Simulation summary

We ran DFT (PBEsol) on a free-standing 2D crystal of Bi1 S3 Sb1 (at the lattice parameters of BiSbSe$_{3}$) and found that its lowest q = 0 optical phonon frequency ν$_{opt}$ (minus sign if imaginary) is 43.87 cm⁻¹.

We ran r2SCAN meta-GGA on TaV in Cmmm and found that its electronic DOS in a window of about ±0.2 eV centered on the Fermi energy is 1.644 states/eV per atom and its average electron speed at the Fermi level is 3.998 10⁵ m/s.

When InAl$_{2}$N$_{3}$ (indium aluminum nitride) in #156 (uniaxial [1$\bar{1}$00] strain of -2%) is calculated with DFT (PBEsol), the volume is 11.9 Å3/atom.

We ran HSE06@PBE on a sheet of PbO2 and found that its ionization energy is 9.33 eV.

We ran r2SCAN meta-GGA on Mn2PtNi5 in P4/mmm and found that its electronic DOS in a window of about ±0.2 eV centered on the Fermi energy is 0.495 states/eV per atom, its spin polarization near E$_{F}$ is -25.00 % and its largest atomic spin magnetic moment is 3.716 Bohr magnetons.

When HfSnSSe3 in P3m1 (-1% biaxial strain in the (0001) plane) is calculated with TPSS (remark: doubtful: the gap is so narrow that the bands may be inverted), the electron effective mass m* is 0.37 mₑ.

When the Ti-Mo-Co compound Ti$_{3}$Mo$_{3}$Co$_{7}$ in #160 ((11$\bar{2}$0) in-plane biaxial strain of -1.5%) is calculated with EAM (force field), the energy difference ΔE with respect to the unstrained lattice is 5.333 meV per atom and the mean in-plane stress σ$_{∥}$ (positive = tensile) is -4.213 GPa.

We ran DFT (PBE) on a free-standing 2D crystal of CuTe (copper telluride) (under an in-plane biaxial strain of +4.5%) (remark: without LO-TO splitting) and found that its ω$_{max}$(Γ) is 171 cm⁻¹.

When α-cristobalite SiO$_{2}$ is calculated with Tersoff (force field), the volume is 15.3 Å3/atom. As measured, it has a volume of 14.35 Å³/atom (diffraction).

We ran PET-MAD-S 1.6 (machine-learned potential) on B2 Cu1 Na1 Te4 in #97 (under 8 GPa) and found that its volume is 19.4 Å3/atom.

When HfSi5N8 in I-4 is calculated with DFT-LDA (remark: doubtful: it includes the strain energy of another functional's geometry), the E$_{f}$ is -1.29 eV per atom.

When TiTaWCo9 in P3m1 is calculated with DFT (PBEsol), the E$_{f}$ is -0.24 eV per atom.

When a free-standing 2D crystal of Ge1 S1 Se1 is calculated with PW91 (remark: doubtful), the work function is 5.52 eV.

We ran r2SCAN+rVV10 on NbVO4 in Pmn21 and found that its net magnetization is 0.33 Bohr magnetons per atom.

When B3 In1 N4 in #215 is calculated with vdW-DF-cx, the E$_{f}$ is -0.56 eV per atom.

When F2 H1 P1 in #19 (under 1.5 GPa) is calculated with PET-OMat-S+D3(BJ) (machine-learned potential), the volume is 11.6 Å3/atom.

We ran PBE+D3(BJ) on BiSb3SeTe5 in Cm (+2.4% biaxial strain in the (100) plane) and found that its energy difference ΔE with respect to the unstrained lattice is 7.439 meV per atom and its mean in-plane stress σ$_{∥}$ (positive = tensile) is 1.567 GPa.

When BCT-ZnO is calculated with PBE+D3(BJ), the volume is 12.6 Å3/atom. Measurements on ZnO (P63mc) find a volume of 11.90 Å³/atom (293 K, diffraction).

When CaPbTi$_{2}$O$_{6}$ (calcium lead titanium oxide) in #25 is calculated with MACE-MPA-0 (machine-learned potential), the lowest q = 0 optical phonon frequency ν$_{opt}$ (minus sign if imaginary) is 76.82 cm⁻¹.

When Ba$_{2}$ZrTiO$_{6}$ (barium zirconium titanium oxide) in #123 (under 4 GPa) is calculated with DFT (PBEsol), the electron effective mass m* is 0.59 mₑ.

When Na2 O1 Sb2 Ti2 in #139 ((001) in-plane biaxial strain of -2.4%) is calculated with DFT (PBE), the net magnetization is 0.04 Bohr magnetons per atom.

We ran PBE+D3(BJ)-ATM on rutile GeO$_{2}$ in #136 ((001) in-plane biaxial strain of +0.5%) and found that its lowest q = 0 optical phonon frequency ν$_{opt}$ (minus sign if imaginary) is 147.9 cm⁻¹, its ⟨ε$_{∞}$⟩ is 4.542 and its long-wavelength index of refraction (isotropic average) is 2.131. Measurements on unstrained GeO2 (P42/mnm) find an electronic permittivity of 4.1 (in the basal plane). Measurements on unstrained GeO2 (tetragonal, rutile, P42/mnm) find a refractive index of 2.05.

We ran PET-OMat-S (machine-learned potential) on Sr$_{2}$FeOsO$_{6}$ (strontium iron osmium oxide) in #225 and found that its Hill-averaged shear modulus G$_{H}$ is 77.76 GPa, its isotropic Young's modulus in the Voigt–Reuss–Hill (VRH) scheme is 198.2 GPa, its C$_{11}$ is 254.5 GPa, its C$_{12}$ is 92.06 GPa, its C$_{44}$ is 75.55 GPa and its Poisson's ratio (Voigt–Reuss–Hill average) is 0.274.

When Ge1 Ni4 Si3 in #6 (uniaxial [100] strain of +3%) is calculated with DFT (PBE), the energy difference ΔE with respect to the unstrained lattice is 4.731 meV per atom and the applied uniaxial stress (σ > 0 for tension) is 2.901 GPa.